When the (11-20) facet of SnSi3 [R3m] (6.0 Å layer with hydrogen surface passivation) is calculated with PBE, the E_vac − E_CBM is 3.36 eV. We ran PBEsol on the (001) surface of HfTi4N5 [I4/m] (4.3 Å film) and found that its vacuum work function is 2.39 eV. We ran HSE06 on a neutral N interstitial in In4AlGaN6 [Cm] (36-atom cell) and found that its theoretical highest occupied to lowest unoccupied eigenvalue gap is 0.486 eV, its total spin moment per cell is 1 μB and its largest on-site spin moment is 0.271 μB. We ran PBEsol on AlB3As4 [P-43m] and found that its V/N is 15.9 Å³ per atom. When a (10-10)-oriented film of zinc (with a thickness of about 12 Å) is calculated with LDA, the DOS within ~0.2 eV of E_F is 0.284 states/eV per atom. When carbon incorporated on the nitrogen sublattice (C_N) (next to 1 In and 5 Sc) in InSc3N4 [Cmmm] (12.5% C-doped) is calculated with PBEsol, the a-axis length is 6.406 Å, the b is 9.051 Å, the length of lattice vector c is 3.228 Å, the average distance from the impurity site to the 6 nearest atoms is 2.275 Å and the volume change per atom is 1.272 %. When indium incorporated on the lead sublattice (In_Pb) in CdPbSe2 [R-3m] (1/7 substitution) is calculated with PET-OMAD-S (machine-learned potential), the energy of substitution is 0.21 eV. We ran PBE on Nb3SnS8 [Imm2] (remark: doubtful) and found that its DOS within ~0.4 eV of E_F is 0.572 states/eV per atom. We ran PBEsol on zinc incorporated on the aluminum sublattice (Zn_Al) (site 1 of 6) in Al12WNbTa2 [Pmmm] (1/24 substitution) and found that its a-axis length is 3.818 Å, its b is 7.616 Å, its length of lattice vector c is 8.450 Å, its average distance from the impurity site to the 12 nearest atoms is 2.792 Å and its volume change per atom is -0.328 %. We ran RPBE on the (1 0 0) facet of NiPtGe [Pmmn] (7.0 Å thick) and found that its vacuum work function is 4.63 eV. We ran MACE-MPA-0 (machine-learned potential) on Sn4PbSe5 [I4/mmm] and found that its K_0 is 47 GPa. We ran r2SCAN on the (0 0 1) facet of pyrite-type iridium oxide (7.3 Å thick) and found that its surface energy γ is 2.14 J/m². When a two-dimensional (2D) nanosheet of tetradymite-type Sb2SeTe2 (1-layer) is calculated with WC, the theoretical E_gap is 0.64 eV. In experiments on bulk Sb2SeTe2 (R-3m), the band gap is 0.34 eV (296 K, optical transmission). When the (0 0 1) facet of GeSiO4 [P-421m] (16.7 Å thick) is calculated with HSE06, the theoretical minimum direct band gap is 2.763 eV. We ran SCAN on Te substituting for S in 1T-HfS2 [P-3m1] (1 in 18) and found that its theoretical width of the largest electronic gap close to E_F is 1.086 eV and its theoretical highest occupied to lowest unoccupied eigenvalue gap is 1.086 eV. Measurements on undoped HfS2 (P-3m1) find a band gap of 1.9 eV. When calcium incorporated on the strontium sublattice (Ca_Sr) in SrC2N2S2 [C2/c] (1/4 substitution) is calculated with HSE06@PBE, the theoretical width of the largest electronic gap close to E_F is 4.807 eV and the theoretical highest occupied to lowest unoccupied eigenvalue gap is 4.807 eV.